Simulation summary

- alpha-mercury sulfide, P in an interstitial position: the study of a defect (r²SCAN+rVV10, against HSE06's band edges) energy of formation of the defect with the Fermi energy at the gap centre, in the growth limit that favours it 1.74 eV, midgap interstitial formation energy E_form relative to the elemental phase 1.74 eV
- ZnCd2Te2Se (space group Cmc21): r²SCAN+rVV10 heat of formation -0.59 eV per atom
- aluminum phosphate (space group I-4): r²SCAN+rVV10 volume 14.8 Å3/atom; vs experiment: volume = 12.94 Å³/atom (diffraction)
- Au2HfIn (space group Fm-3m): DFT (r2SCAN) shear modulus 26 GPa, elastic modulus 74 GPa